Calculated properties

PtS₂ [P6₃mc]
functional: r2SCAN+rVV10
average volume per atom: 19.3 Å^3/atom
measured: PtS2 (P-3m1): volume = 18.26 Å³/atom (diffraction)

Zn₂CdSeTe₂ [P3m1], +0.75% uniaxial strain parallel to [112̄0]
functional: Stillinger-Weber (force field)
average volume per atom: 28.1 Å^3/atom

TlFe₂S₂ [I4/mmm]
functional: PET-OMat-S (machine-learned potential)
average volume per atom: 18.1 Å^3/atom

ordered Hf₀.₂Zr₀.₈N [I4/mmm], (110) biaxial strain, ε = +1.5%
functional: PET-OMat-S (machine-learned potential)
average volume per atom: 12.3 Å^3/atom

AlScLa₂O₆ [I4/m]
functional: r²SCAN
average volume per atom: 12.0 Å^3/atom

Zr₂TiNb₂N₅ [R3m]
functional: MACE-MPA-0 (machine-learned potential)
average volume per atom: 11.2 Å^3/atom

Al₃NiAg₂Mo₂ [P4mm]
functional: r²SCAN
average volume per atom: 15.0 Å^3/atom

CH₃N₃O₂S [P1̄], under 1 GPa
functional: r2SCAN+D3(BJ)
average volume per atom: 10.4 Å^3/atom
measured: CH3N3O2S (P-1) at ambient pressure: volume = 11.45 Å³/atom (120 K, diffraction)

Co2HfZr2S8 [C2/m]
functional: PET-OMat-S (machine-learned potential)
average volume per atom: 18.8 Å^3/atom

CdS [R3m]
functional: PET-OMat-S (machine-learned potential)
average volume per atom: 26.2 Å^3/atom
measured: CdS (F-43m): volume = 24.81 Å³/atom (diffraction)

Zr₃O [R3̄c], +2.25% uniaxial strain parallel to [112̄0]
functional: r²SCAN
average volume per atom: 18.1 Å^3/atom
measured: unstrained Zr3O (R-3c): volume = 17.83 Å³/atom (diffraction)

SrTaF7 [P21/m]
functional: GGA-PBEsol
average volume per atom: 13.1 Å^3/atom

Mo3VSe4Te4 [Pm], -4.5% uniaxial strain along [010]
functional: r2SCAN+rVV10
average volume per atom: 22.8 Å^3/atom

ordered In₀.₄Ga₀.₆P [Cm], -2.4% uniaxial strain parallel to [010]
functional: GGA-PBEsol
average volume per atom: 21.8 Å^3/atom

BiCu₂Ba₂As [Pmmn]
functional: r²SCAN
average volume per atom: 28.0 Å^3/atom

MoAs₂ [C2/m]
functional: GGA-PBEsol
average volume per atom: 16.6 Å^3/atom
measured: MoAs2 (C2): volume = 16.77 Å³/atom (diffraction)